Within SCAN, cubic SnSiO4 (F-43m, no. 216) is found to have a calculated smallest direct gap of 3.709 eV.
Within HSE06@PBE, a sheet of GeBrI (+1.5% biaxial strain in its plane) is found to have a calculated smallest direct gap of 3.515 eV.
Ba2BiNbO6 (Amm2) was studied in rSCAN, where its calculated smallest direct gap equals 0.991 eV. In the lab, Ba2BiNbO6 (double perovskite, R-3) shows a smallest direct gap of 3.24 eV (film, UV-vis transmission and reflection).
Within HSE03, orthorhombic Sr6SiGeO2 (Pmma, no. 51) is found to have a calculated smallest direct gap of 0.535 eV.
tetragonal Cd2HgTe3 (I-4m2, no. 119) was studied in AM05 (remark: doubtful: the gap is so narrow that the bands may be crossed or inverted), where its calculated smallest direct gap equals 0.131 eV.
tetragonal Zr2GeSiO8 (P-4m2, no. 115) (+3% biaxial strain in the (100) plane, other dimensions held) was studied in PBE0@PBE, where its calculated smallest direct gap equals 6.956 eV.
Within GW (G0W0 from PBE), trigonal BaMg2Sb2 (P-3m1, no. 164) is found to have a calculated smallest direct gap of 2.102 eV.
InGaAl2N4 (I-4) (+1.2% uniaxial strain along [100]) was studied in PBE0@PBE, where its calculated smallest direct gap equals 4.066 eV.
tetragonal KLiHfN2 (P-4m2, no. 115) was studied in WC, where its calculated smallest direct gap equals 2.531 eV.
wurtzite AlAs was studied in PW91, where its calculated smallest direct gap equals 1.832 eV. When AlAs (cubic, F-43m) is measured, the smallest direct gap is 2.95 eV.
HfPtS2Se2 (P3m1) was studied in GLLB-SC, where its calculated smallest direct gap equals 1.783 eV.
Within DFT (r2SCAN), trigonal ScAl2BP4 (P3m1, no. 156) is found to have a calculated smallest direct gap of 0.993 eV.
Within revPBE, orthorhombic Zn3S2Se (Imm2, no. 44) (-1% biaxial strain in the (010) plane) is found to have a calculated smallest direct gap of 1.819 eV.
Within hybrid DFT (HSE06), tetragonal SrCaZr2O6 (P4/mmm, no. 123) is found to have a calculated smallest direct gap of 5.330 eV.
Within LAK, orthorhombic Sb2Se3 (Pnma, no. 62) is found to have a calculated smallest direct gap of 1.195 eV. Experiment gives Sb2Se3 (Pnma) a smallest direct gap of 1.17 eV (orthorhombic, 298 K).
Within HSE06@PBE, tetragonal Ba2ZrSnO6 (P4/mmm, no. 123) (+2.4% biaxial strain in the (110) plane) is found to have a calculated smallest direct gap of 5.042 eV. Experiment gives unstrained BaZr0.5Sn0.5O3 (alloy, Pm-3m) a band gap of 4.2 eV (UV-vis diffuse reflectance at room temperature).
Within PBE0@PBE, rhombohedral BiAlO3 (-1% biaxial strain in the (0001) plane) is found to have a calculated smallest direct gap of 4.973 eV.
Within HSE06+D3(BJ), BAlAsSb (R3m) is found to have a calculated smallest direct gap of 1.948 eV.
Within GW (G0W0 from PBE), tetragonal ScNbO4 (P-4m2, no. 115) is found to have a calculated smallest direct gap of 3.355 eV. When ScNbO4 (monoclinic wolframite-type, P2/c) is measured, the band gap is 4.8 eV (powder, UV-vis diffuse reflectance).
Within HSE06@PBE, tetragonal Ga4PNSb2 (I-4, no. 82) is found to have a calculated smallest direct gap of 1.073 eV.
Within HSE06@PBE, trigonal W2MoO9 (P-3m1, no. 164) (+3% biaxial strain in the (0001) plane) is found to have a calculated smallest direct gap of 2.041 eV.
rhombohedral YInO3 (R32, no. 155) was studied in hybrid DFT (HSE06), where its calculated smallest direct gap equals 4.374 eV.
Within LAK, monoclinic HfTi3O8 (Pm, no. 6) is found to have a calculated smallest direct gap of 3.807 eV.
orthorhombic NbW2ReS8 (Pmm2, no. 25) (+1.6% uniaxial strain along [001], other dimensions held) was studied in DFT-LDA, where its calculated smallest direct gap equals 1.286 eV.
Within HSE06@PBE, tetragonal NaAgO (I4/mmm, no. 139) (+2% uniaxial strain along [001]) is found to have a calculated smallest direct gap of 2.502 eV.
Within HSE06@PBE, a sheet of CdI2 is found to have a calculated smallest direct gap of 3.610 eV.
Within hybrid DFT (HSE06), rhombohedral Pb2SSe (R-3m, no. 166) (at 1 GPa) is found to have a calculated smallest direct gap of 0.655 eV. Experimentally, PbS0.5Se0.5 (alloy, Fm-3m) at ambient pressure has a band gap of 0.33 eV (300 K).
rhombohedral MgAl2ZrO6 (R32, no. 155) was studied in B3LYP, where its calculated smallest direct gap equals 5.673 eV.
monoclinic GaAl2N2P (P21, no. 4) (+1% uniaxial strain along [100]) was studied in HSE06@PBE, where its calculated smallest direct gap equals 3.570 eV.
Within PBE0+D3(BJ), orthorhombic Mg3Cd2O5 (Immm, no. 71) is found to have a calculated smallest direct gap of 4.164 eV.
Within HSE06@PBE, monoclinic GeSi2N4 (Pm, no. 6) (+3% shear strain between [010] and [100]) is found to have a calculated smallest direct gap of 5.157 eV.
Within HSE06+D3(BJ), alpha-B is found to have a calculated smallest direct gap of 2.502 eV. Measurements on B (amorphous) find a smallest direct gap of 1.38 eV (film, from spectral dependence of imaginary permittivity, optical constants).